{"compound": "tetragonal Ca3Ti2O7 (calcium titanium oxide)", "space_group": "No. 139", "expt.": "Ca3Ti2O7 (Cmc21): band gap 3.94 eV (single crystal, 300 K, optical absorption)", "method": "HSE06", "calculated E_gap [eV]": 3.43}
{"compound": "tetragonal Ge2 La5 N2 Y1", "space_group": "No. 99", "method": "r2SCAN", "ΔE_f [eV/atom]": -0.97}
{"compound": "MgSiF6", "space_group": "P312", "method": "r2SCAN", "calculated minimum direct band gap [eV]": 8.99}
{"compound": "CsHg3Cl5", "space_group": "I4mm", "method": "r2SCAN+rVV10", "D_calc [g/cm^3]": 5.85, "energy relative to competing phases [meV per atom]": 45, "E_coh [eV/atom]": 2.18}
{"compound": "orthorhombic intermetallic ScZr6In", "space_group": "No. 59", "method": "r2SCAN", "atomic volume [Å³ per atom]": 23.1}
{"compound": "Li4PbO4", "space_group": "P-43m", "method": "a learned potential, which relaxed it where DFT didn't", "volume V from ML-potential-only geometry optimization [Å³ per atom]": 10.47, "formation energy after relaxation with a machine-learned potential only [eV/atom]": -1.761, "E_hull (ML potential only, no DFT relaxation) [meV per atom]": 47}
{"compound": "K2PdTe2", "space_group": "Immm", "method": "r2SCAN+rVV10", "atomic volume [Å³ per atom]": 31.9}
{"compound": "tetragonal La2Cu2O5 (lanthanum copper oxide)", "space_group": "No. 123", "method": "r2SCAN", "D_calc [g/cm^3]": 6.73, "energy relative to competing phases [meV per atom]": 106, "E_coh [eV/atom]": 5.62}
{"compound": "monoclinic LiAgAl2S4 (lithium silver aluminum sulfide)", "space_group": "No. 7", "method": "HSE06", "calculated minimum direct band gap [eV]": 4.24}
{"compound": "NaNbN2", "space_group": "R-3m", "method": "r2SCAN+rVV10", "atomic volume [Å³ per atom]": 11.8}
{"compound": "trigonal As1 Au1 N3 Ta5", "space_group": "No. 156", "method": "r2SCAN", "atomic volume [Å³ per atom]": 13.3}
{"compound": "orthorhombic CdMn2O3 (cadmium manganese oxide)", "space_group": "No. 44", "method": "r2SCAN+U", "maximum local magnetic moment [Bohr magnetons]": 4.01, "spontaneous magnetization [T]": 0.00, "energetic preference for ferromagnetism over the lowest-lying alternative ordering [meV per magnetic atom]": -91}
{"compound": "orthorhombic MnCrO4 (manganese chromium oxide)", "space_group": "No. 29", "method": "r2SCANh", "calculated E_gap [eV]": 1.33}
{"compound": "tetragonal CsTlI4 (cesium thallium iodide)", "space_group": "No. 140", "method": "r2SCAN+rVV10", "D_calc [g/cm^3]": 4.70, "E_coh [eV/atom]": 2.18}
{"compound": "tetragonal Li5Lu5Mg2O12 (lithium lutetium magnesium oxide)", "space_group": "No. 119", "system": "ion: Mn2+", "method": "r2SCAN+U, scaled to measurement", "E_em(Mn²⁺) from r²SCAN+U [eV]": 1.84}
{"compound": "hexagonal MnWCl5 (manganese tungsten chloride)", "space_group": "No. 174", "method": "r2SCAN+U", "net magnetization [μB per atom]": 1.14}
{"compound": "Mn3PdB4", "space_group": "Pm", "method": "r2SCAN", "calculated E_gap [eV]": 0.00}
{"compound": "tetragonal Bi8 I1 Ni8 S1", "space_group": "No. 75", "expt.": "volume 22.27 Å³/atom (293 K, diffraction)", "method": "PBE", "atomic volume [Å³ per atom]": 23.4}
{"compound": "tetragonal Br2 F4 Hg1 Sn1", "space_group": "No. 119", "method": "r2SCAN+rVV10", "D_calc [g/cm^3]": 5.58, "energy relative to competing phases [meV per atom]": 56, "E_coh [eV/atom]": 3.16}
{"compound": "monoclinic CsTlTe3 (cesium thallium telluride)", "space_group": "No. 14", "method": "r2SCAN+rVV10", "ΔE_f [eV/atom]": -0.53}
{"compound": "orthorhombic Lu3BiO6 (lutetium bismuth oxide)", "space_group": "No. 73", "method": "r2SCAN", "D_calc [g/cm^3]": 9.38, "energy relative to competing phases [meV per atom]": 49, "E_coh [eV/atom]": 6.40}
{"compound": "monoclinic Na4LiAu3O4 (sodium lithium gold oxide)", "space_group": "No. 8", "method": "r2SCANh", "net magnetization [μB per atom]": 0.00}
{"compound": "orthorhombic CoSnF7 (cobalt tin fluoride)", "space_group": "No. 63", "method": "r2SCAN+U", "ΔE_f [eV/atom]": -2.41}
{"compound": "tetragonal B2 Mo5 P1", "space_group": "No. 140", "method": "r2SCAN", "D_calc [g/cm^3]": 8.94, "energy relative to competing phases [meV per atom]": 0, "E_coh [eV/atom]": 5.93, "DOS(E_F) [per eV per atom]": 0.60}